DFT results

TiVGe (No. 139), neutral N interstitial, 30 atoms per supercell | HSE | D(E) averaged from about 0.4 eV below to about 0.4 eV above E$_{F}$: 0.356 states/eV per atom
Sb$_{2}$SeTe$_{2}$ (No. 11), two-dimensional structure, 1-layer | rVV10 | theoretical smallest valence-to-conduction band gap at the same k-point: 0.958 eV; vs lab value: bulk Sb2SeTe2 (alloy, R-3m): band gap 0.24 eV (300 K, infrared transmission)
WNi$_{2}$ (No. 71), (110) slab, 10.6 Å thick | HSE | workfunction: 5.10 eV
Sr2ZnO2I2 (I4/mmm), sheet, 2 layers | LDA | theoretical smallest valence-to-conduction band gap at the same k-point: 2.627 eV
Ag$_{7}$AuGa$_{2}$Sb (No. 8) | LDA (remark: doubtful) | mixing energy relative to Au$_{8}$Ga$_{2}$Sb and Ag$_{8}$Ga$_{2}$Sb in the C2/m structure: -10.28 meV/atom
CuIn4 (C2/m), neutral N interstitial, 30-atom cell, In-rich | r²SCAN (remark: doubtful: the cell may not be fully relaxed) | energy of formation: 1.03 eV
Zn$_{3}$S$_{2}$Te (No. 156), I-on-S substitution (site 1 of 2), I doping level: 12.5% | r²SCAN | cell length a: 4.077 Å | c: 9.860 Å | average distance from the dopant site to its 4 nearest neighbors: 2.870 Å | relative variation of the volume per atom: 5.476 %
ordered GeSe$_{0.5}$Te$_{0.5}$ (No. 26), two-dimensional structure, 2 ML | r²SCAN+rVV10 | mean nearest-neighbour (NN) spacing: 2.613 Å | separation of the outermost nuclei along the surface normal: 8.840 Å
CoAlF6 (No. 148), Sn at the Al position, on 1 of 4 sublattice sites | r²SCAN | cell length a: 4.957 Å | c: 13.16 Å | average distance from the dopant site to its 6 nearest neighbors: 1.960 Å | relative variation of the volume per atom: 3.419 %
MnSn$_{4}$Se$_{5}$ (No. 79) | r²SCAN | density ρ: 5.793 g/cc | mean nearest-neighbour (NN) spacing: 2.763 Å | cell length a: 9.370 Å | c: 6.038 Å | avg. distance from Se to its 6 NNs: 2.992 Å
ScCuSe2 (P3m1) | vdW-DF2 | average volume per atom: 23.3 Å³ per atom
NaAgIn$_{2}$Te$_{4}$ (No. 121) | PET-OMat-S (machine-learned potential) | polycrystalline shear modulus in the Voigt-Reuss-Hill approximation: 8.98 GPa | Young's modulus (Voigt–Reuss–Hill average): 24.36 GPa | elastic stiffness c11: 35.09 GPa | elastic stiffness c12: 25.23 GPa | elastic stiffness c13: 23.55 GPa | elastic stiffness c33: 39.33 GPa
CrIrPt$_{2}$ (No. 123) | r²SCAN | D(E) averaged from about 0.4 eV below to about 0.4 eV above E$_{F}$: 0.957 states/eV per atom | spin polarization near E$_{F}$: 49.34 % | maximum local spin moment: 2.921 Bohr magnetons
ordered Zr$_{0.5}$Ti$_{0.5}$Se$_{2}$ (No. 10), Ce-on-Zr substitution, 1/4 substitution | HSE06+D3(BJ) | D(E) averaged from about 0.4 eV below to about 0.4 eV above E$_{F}$: 0.030 states/eV per atom
Ir$_{7}$Ga (No. 225), Hg-on-Ga substitution, 1/4 substitution | optB88-vdW (remark: doubtful: it includes the strain energy of another functional's geometry) | ΔE$_{sub}$: 2.52 eV
rhombohedral Cs$_{4}$PbBr$_{6}$, In-on-Pb substitution, 1/4 substitution | HSE | ΔE$_{sub}$: 0.97 eV